| compound | space group | case | functional | remark | result | experiment |
|---|---|---|---|---|---|---|
| W2MoGeSi5 | Fmm2 | +0.8% biaxial strain in the (001) plane | DFT (LDA) | - | average volume per atom 14 A^3/atom | - |
| Al2GaInP4 | R3m | +1.5% strain applied along the [0001] axis | DFT-PBEsol | - | m$_{h}$* (harmonic average over directions) 0.339 m₀; strain energy 2.046 meV atom⁻¹; uniaxial normal stress (compression negative) 2.074 GPa | - |
| BiSbSeTe$_{2}$ | C2/m, no. 12 | - | PET-OMAD-S+D3(BJ) (machine-learned potential) | - | enthalpy of formation -0.2 eV atom⁻¹ | - |
| ordered In$_{0.25}$Al$_{0.75}$N | Cm, no. 8 | +1% uniaxial strain along [001] | mBJ | doubtful | m$_{h}$* (harmonic average over directions) 1.242 m₀ | - |
| periclase (magnesium monoxide) | - | - | PBE+D3(BJ) | doubtful | mean NN distance 2.102 Å; average distance from the Mg site to its 3 nearest neighbors 2.102 Å | - |
| CoSnH$_{3}$ | Cmcm, no. 63 | - | rev-vdW-DF2 | - | enthalpy of formation 0.2 eV atom⁻¹ | - |
| lithium orthoantimonate | I4/mmm, no. 139 | - | SevenNet-0 (machine-learned potential) | - | incompressibility 77 GPa | - |
| Mg$_{2}$AsCl | R3m, no. 160 | - | vdW-DF | - | average volume per atom 29 A^3/atom | - |
| tungsten(IV) sulfide | P6$_{3}$/mmc, no. 194 | +3% uniaxial strain along [1-100] | GFN1-xTB (tight binding) | - | strain energy 8.676 meV atom⁻¹; uniaxial normal stress (compression negative) 5.279 GPa | - |
| HfTiCl8 | P2 | - | SevenNet-l3i5+D3(BJ) (machine-learned potential) | - | average volume per atom 26 A^3/atom | - |
| Zr2N2S | P-3m1 | +2.4% biaxial strain in the (11-20) plane | HSE06@PBE | - | calculated band gap 1.6 eV | Zr2N2S (P63/mmc): optical gap 2.9 eV (film, nanostructure, 99 nm, ellipsometry) |
| BiInH$_{6}$ | I4/mmm, no. 139 | - | DFT-PBEsol | - | density of states within about 0.4 eV of the Fermi energy 0.109 states/eV per atom | - |
| chlorargyrite (silver monochloride) | - | - | B3PW91 | - | calculated band gap 2.2 eV | band gap 3.25 eV |
| Ba4Zr3SnO12 | Im-3m | - | MACE-MPA-0 (machine-learned potential) | - | average volume per atom 15 A^3/atom | - |
| low quartz (silicon(IV) oxide) | - | - | DFT-PBE | doubtful: it includes the strain energy of another functional's geometry | energy relative to the Ima2 phase 4.96 meV atom⁻¹ | - |
| lead titanium oxide | P6$_{3}$/mmc, no. 194 | - | DFT-PBEsol | - | mass per unit volume 8.079 g cm⁻³; mean NN distance 2.063 Å; lattice parameter along the a axis 5.608 Å; average distance from the Pb site to its 12 nearest neighbors 2.832 Å | PbTiO3 (P4mm): density 7.94 g/cm³ |
| Zn$_{2}$HgS$_{2}$Se | Cm, no. 8 | - | DFT-PBE | - | electron band mass 0.08 m₀ | - |
| Ni$_{6}$AuHg | P$\bar{6}$m2, no. 187 | +2.25% biaxial strain in the (11-20) plane | DFT-PBEsol | - | average volume per atom 13 A^3/atom | - |
| AgCuHgI$_{4}$ | P222, no. 16 | +0.8% biaxial strain in the (100) plane | PBE0 | - | calculated band gap 1.7 eV | - |
| MgCdPI | P3m1, no. 156 | +1% biaxial strain in the (0001) plane, other dimensions held | DFT (LDA) | without LO-TO splitting | maximum zone-center phonon frequency (no LO-TO splitting) 397 cm-1 | - |
| ordered Sn$_{0.75}$Ge$_{0.25}$O$_{2}$ | I$\bar{4}$2m, no. 121 | on the lattice of Zr3GeO8 | DFT-PBEsol | - | mean NN distance 1.947 Å; d$_{avg}$ (Sn site to first-shell neighbours) 2.113 Å | - |
| MoCr2Si6 | C222 | -2.4% biaxial strain in the (001) plane | DFT-PBE | - | strain energy 20.05 meV atom⁻¹; average in-plane stress (tensile positive) -11.17 GPa | - |
| KAg$_{2}$PS$_{4}$ | I$\bar{4}$2m, no. 121 | on the lattice of KAg2SbS4 | PBE0 | - | calculated lowest direct band-gap energy E$_{dir}$ 3.435 eV | - |
| LaB$_{5}$C | P4mm, no. 99 | - | DFT-PBE | - | DOS at E$_{F}$ 0.209 states/eV per atom | - |